Simulation summary

Task: estimate the DFT-PBEsol result for trigonal Co2Zn2Ge (P-3m1).
Answer: C33 276.5 GPa, C44 49.95 GPa, Drude plasma energy ħω_p averaged over directions 4.435 eV, Drude ħω_p (ab-plane component) 4.968 eV, intraband plasma frequency ω_p (E ∥ c) 3.108 eV and orientation-averaged ρλ product 12.05 10⁻¹⁶ Ω m²

Q: What does r2SCAN+SOC give for tetragonal Ag2CuSn (P4/mmm)?
A: The E_form is 0.11 eV per atom.

Task: estimate the WC result for orthorhombic Ba2SeS2 (Cmc21).
Answer: mixing enthalpy with respect to Cmc21 Ba2Se3 and Cmc21 Ba2S3 -1.607 meV atom⁻¹

Q: What does PET-MAD-S 1.6 (machine-learned potential) give for hexagonal potassium diiodoaurate (P63/mmc) (remark: doubtful: it relaxed to a cell whose proportions differ from the given one's by over 8%)?
A: The E_form is -0.94 eV per atom.

Task: estimate the mBEEF result for Cs2Mg2PAs (P4mm).
Answer: conduction-band effective mass 0.45 mₑ

Task: estimate the SevenNet-0 (machine-learned potential) result for CaMoN2 (P63/mmc).
Answer: lowest zone-center optical phonon frequency (negative if imaginary) 98.35 1/cm

Task: estimate the DFT-HSE06 result for Cd2HgZn3Se6 (P3m1) (on the lattice of Cd2HgZn3S6).
Answer: calculated E_gap 1.61 eV

Q: What does r2SCAN+D3(BJ) give for tetragonal FrLiHgSe2 (I-4m2) (remark: doubtful)?
A: The average high-frequency dielectric constant is 5.849 and the n_∞ (orientational average) is 2.418.

Task: estimate the DFT-PBEsol result for Be4CdZn3S8 (P3m1).
Answer: static relative permittivity 8.4

Q: What does GFN1-xTB (tight binding) give for Sn3Ge5 (Cm)?
A: The lowest zone-center optical phonon frequency (negative if imaginary) is 32.96 1/cm.

Q: What does DFT-PBEsol give for trigonal TaMoSiC3 (P3m1)?
A: The near-Fermi-level density of states (DOS, window half-width ≈ 0.2 eV) is 0.512 states/eV per atom, the modulus of rigidity (Hill average) is 72.59 GPa, the Young's modulus (Voigt–Reuss–Hill average) is 196.5 GPa, the C11 is 361.7 GPa, the C12 is 138.5 GPa and the C13 is 149.6 GPa.

Q: What does r2SCAN+rVV10 give for tetragonal Co2HfSi2 (I4/mmm)?
A: The near-Fermi-level density of states (DOS, window half-width ≈ 0.2 eV) is 0.420 states/eV per atom.

Q: What does PET-OMAD-S (machine-learned potential) give for tetragonal KLiSe (P4/nmm)?
A: The modulus of rigidity (Hill average) is 15.37 GPa, the Young's modulus (Voigt–Reuss–Hill average) is 38.18 GPa, the C11 is 48.69 GPa, the C12 is 11.34 GPa, the C13 is 16.55 GPa and the C33 is 36.37 GPa.

Task: estimate the DFT-HSE06 result for tetragonal LaZn2P2 (I4/mmm) (on the lattice of LaCu2P2).
Answer: near-Fermi-level density of states (DOS, window half-width ≈ 0.2 eV) 0.262 states/eV per atom

Task: estimate the rSCAN result for rhombohedral Sr2Al3Sn (R-3m) (remark: doubtful: it includes the strain energy of another functional's geometry).
Answer: E_form -0.38 eV per atom

Task: estimate the DFT-r2SCAN result for AgInTe2 (P-4m2) (remark: without LO-TO splitting).
Answer: highest Γ-point phonon frequency 173 1/cm
Measurements on AgInTe2 (I-42d) find a highest zone-centre phonon of 168 cm⁻¹ (far-infrared reflectivity).

Task: estimate the PBEsol+SOC result for hexagonal NiCo2Sn2 (P-6m2) (remark: not the ground state).
Answer: net magnetic moment μ 0.40 μ_B/atom

Task: estimate the rev-vdW-DF2 result for Mg2Lu2Zr (I4/mmm) (remark: doubtful: it includes the strain energy of another functional's geometry).
Answer: E_form -0.03 eV per atom

Q: What does LAK give for zincblende SiGe (F-43m)?
A: The E_form is 0.04 eV per atom.

Q: What does DFT (LDA) give for rhombohedral LuAlCO (R-3m) (remark: doubtful: it includes the strain energy of another functional's geometry)?
A: The E_form is -1.87 eV per atom.

Q: What does DFT-r2SCAN give for cubic HfNiCuIn (F-43m)?
A: The electron-phonon coupling parameter is 0.278 and the electronic MFP λ_e (T = 300 K) is 7.648 nm.

Task: estimate the PET-OMAD-S+D3(BJ) (machine-learned potential) result for tetragonal beryllium selenide (P4/nmm) (-1% uniaxial strain along [100]).
Answer: lowest zone-center optical phonon frequency (negative if imaginary) 136.6 1/cm

Task: estimate the LDA (VWN) result for tetragonal NiPt2 (I4/mmm).
Answer: calculated E_gap 0.00 eV

Task: estimate the DFT (LDA) result for In2CF2 (P-3m1).
Answer: lowest zone-center optical phonon frequency (negative if imaginary) 116.3 1/cm

Task: estimate the r2SCAN+SOC result for monoclinic Sc2SnSe2S2 (Cm).
Answer: hole conductivity effective mass (directional harmonic mean) 0.517 mₑ and mixing enthalpy with respect to C2/m Sc2SnSe4 and C2/m Sc2SnS4 0.280 meV atom⁻¹

Q: What does MS0 give for 1T-vanadium ditelluride (P-3m1) (-4.5% biaxial strain in the (0001) plane, other dimensions held)?
A: The near-Fermi-level density of states (DOS, window half-width ≈ 0.2 eV) is 0.485 states/eV per atom, the avg. Fermi velocity v_F is 3.345 10⁵ m/s, the near-E_F spin polarization is 56.81 % and the maximum local spin moment is 1.472 μB.

Q: What does r2SCAN-L give for tetragonal Ti4IrAg (P4/mmm)?
A: The V/N is 16.4 A^3/atom.

Task: estimate the r2SCAN+rVV10 result for Ba4N2HI (R-3m).
Answer: conduction-band effective mass 0.75 mₑ

Q: What does SevenNet-0 (machine-learned potential) give for hexagonal MoNi2Al (P63/mmc) (remark: without LO-TO splitting)?
A: The highest Γ-point phonon frequency is 365 1/cm.

Q: What does EAM (force field) give for orthorhombic PtAg5 (Cmmm)?
A: The modulus of rigidity (Hill average) is 38.28 GPa, the Young's modulus (Voigt–Reuss–Hill average) is 103.7 GPa, the Hill-averaged Poisson ratio is 0.355, the longitudinal wave velocity of the polycrystalline aggregate is 3.693 km/s, the transverse sound velocity v_t of the polycrystalline aggregate is 1.751 km/s and the Debye characteristic temperature from elastic data is 231.4 K.

Q: What does DFT-r2SCAN give for monoclinic Al2BiSbTe4 (P2/m) (at 2 GPa)?
A: The distance from bismuth to the furthest atom in its first coordination sphere is 3.228 Å and the change in cell volume is -4.001 %.

Q: What does DD-PBE0 give for tetragonal MgGa2GeN4 (I-42m) (on the lattice of MgAl2GeN4)?
A: The calculated E_gap is 3.98 eV.